Computed values

## CoCu3 (P-6m2, No. 187)
AM05 results
electronic density of states near the Fermi level (within about 0.2 eV): 0.665 states/eV per atom
mean Fermi speed: 4.234 10⁵ m/s
degree of spin polarisation around E_F: -48.54 %
highest spin magnetic moment among all atomic sites: 1.507 μ_B

## Cr5Ir (P4/mmm, No. 123), neutral vacancy on the Cr sublattice (VCr) (14-fold site), 24-site supercell
r²SCAN results
remark: doubtful
electronic density of states near the Fermi level (within about 0.4 eV): 0.683 states/eV per atom
degree of spin polarisation around E_F: 78.15 %
total spin magnetic moment of the cell: 6.607 μ_B
highest spin magnetic moment among all atomic sites: 2.779 μ_B

## In6PAsSb4 (P1, No. 1), Sn-for-Sb substitution (SnSb) (site 3 of 4), 1 of 8 replaced
r²SCAN results
substitution energy: 0.88 eV

## SrPtZn (P63/mmc, No. 194)
GGA-PBEsol results
heat of formation: -0.64 eV per atom

## Y2TeS (R3m), (11-20) surface, 7.9 Å film
MS-PBEl results
remark: doubtful: it includes the strain energy of another functional's geometry
surface energy γ: 0.90 J/m²

## CsKMg2Sb2 (P4mm, No. 99)
AM05 results
computed E_g: 1.09 eV

## 2Ha-tantalum diselenide, Sb-for-Se substitution (SbSe), 25% Sb substitution
rVV10 results
electronic density of states near the Fermi level (within about 0.4 eV): 0.632 states/eV per atom

## In4AlP2Sb3 (100) (C2, No. 5), film thickness 4.9 Å
HSE results
remark: doubtful: the run may have ended in a false, metastable or unconverged electronic or spin state
computed E_g: 0.32 eV

## Sr4CrFeO6 (C2/m)
TM results
remark: not the ground state; doubtful: the run may have ended in a false, metastable or unconverged electronic or spin state
highest spin magnetic moment among all atomic sites: 3.275 μ_B

## UFe2CSi (Cmcm)
DFT-LDA results
magnetic moment per atom: 0.10 μB per atom

## La2Ir4ZnGe3 (P-4m2, No. 115)
N12 results
electronic density of states near the Fermi level (within about 0.4 eV): 0.571 states/eV per atom

## ScZr2ZnN (P4/mmm, No. 123), neutral vacancy on the Zr sublattice (VZr), 30-site supercell
DFT-LDA results
electronic density of states near the Fermi level (within about 0.4 eV): 0.613 states/eV per atom

## CaPd4In2 (I4/mcm), (101) surface, 11.6 Å film
HSE results
remark: doubtful: it includes the strain energy of another functional's geometry
surface energy γ: 1.10 J/m²

## Pd4Cu3As (I4/mmm, No. 139), Ga-for-As substitution (GaAs), 1 of 4 replaced
HSE results
electronic density of states near the Fermi level (within about 0.4 eV): 0.269 states/eV per atom

## Pd2GeO6 (C2/m), sheet, 1 layer
r2SCAN+D3(BJ) results
ionization energy: 8.30 eV

## Pd5Si (Cmcm, No. 63), neutral vacancy on the Pd sublattice (VPd) (next to 12 Pd), Si-rich limit, 36-atom supercell
HSE results
remark: doubtful: it includes the strain energy of another functional's geometry
E_form: 0.63 eV

## SrWO4 (C2/c), Au substituting for W, 1 in 4
MS1 results
total spin magnetic moment of the cell: 3.001 μ_B
highest spin magnetic moment among all atomic sites: 0.629 μ_B

## ScCoAl5 (P4/mmm, No. 123), Fe-for-Co substitution (FeCo), 1 of 4 replaced
GGA-PBEsol results
substitution energy: 0.49 eV

## La3Y2Sn3 (P63/mcm, No. 193), neutral interstitial Y (Y_i), 32-site supercell
HISS results
electronic density of states near the Fermi level (within about 0.4 eV): 0.672 states/eV per atom

## Pb2SSe (110) (P4/nmm, No. 129), film thickness 12.3 Å
HSE results
computed E_g: 1.86 eV
observed: bulk PbS0.5Se0.5 (alloy, Fm-3m): band gap 0.33 eV (300 K)

## Hf6TiC5N2 (Cm, No. 8), neutral vacancy on the C sublattice (VC) (site 1 of 5), supercell size: 42 atoms, reference: pure elements
r²SCAN results
E_form: 1.56 eV

## CuPS3 (P42/mnm, No. 136)
HSE results
computed largest energy gap near the Fermi level: 2.343 eV
computed energy gap between occupied and unoccupied states: 2.343 eV
observed: band gap 2.2 eV (298 K, UV-vis diffuse reflectance)

## Cr4AuGeC2 (P-6m2), Sb substituting for Cr (site 2 of 2), 1 in 16
r²SCAN results
remark: doubtful: the cells may be in different spin or electronic states, so their differences needn't come from the stated change
a: 3.025 Å
c-axis lattice parameter: 12.94 Å
average bond length at the dopant site (3 nearest neighbors): 2.468 Å
volume change per atom: 13.15 %

## TiTaMo4 (010) (Cmmm, No. 65), film thickness 14.3 Å
EV93 results
WF: 3.40 eV

## Al2B2PAs3 (P1, No. 1)
r²SCAN results
a: 3.630 Å
unit cell dimension b: 6.430 Å
c-axis lattice parameter: 6.925 Å
ρ: 3.929 g/cm3
average nearest-neighbour interatomic distance: 2.163 Å
average bond length from As to its 4 closest atoms: 2.274 Å

## CuO2Br (11-20) (R-3m, No. 166), film thickness 6.3 Å
r²SCAN results
remark: doubtful: it includes the strain energy of another functional's geometry
surface energy γ: 0.58 J/m²

## RhAuCu2 (P4/mmm, No. 123)
DFT-LDA results
remark: without LO-TO splitting
top zone-centre optical mode: 251 cm^-1

## AgBSe2, neutral vacancy on the Se sublattice (VSe) (4-fold site) in a sheet, supercell size: 32 atoms, reference: pure elements
HSE results
remark: doubtful: it includes the strain energy of another functional's geometry
E_form: 2.12 eV

## Y2Sc4InN7 (Imm2, No. 44), neutral vacancy on the N sublattice (VN) (site 2 of 7), supercell size: 28 atoms, reference: pure elements
DFT-LDA results
remark: doubtful: it includes the strain energy of another functional's geometry
E_form: 2.67 eV

## Ti2Ta2C3 (P-1, No. 2), Sn-for-Ta substitution (SnTa), 1 of 8 replaced
r2SCAN-L results
remark: doubtful: it includes the strain energy of another functional's geometry
substitution energy: 4.99 eV

## MgZnSe2 (I-42d), Ag substituting for Mg, 1 in 8
r²SCAN results
remark: doubtful
total spin magnetic moment of the cell: 0.335 μ_B
highest spin magnetic moment among all atomic sites: 0.057 μ_B

## Cd4ZnS5 (R3m, No. 160)
r2SCAN+D4+SOC results
computed E_g: 1.59 eV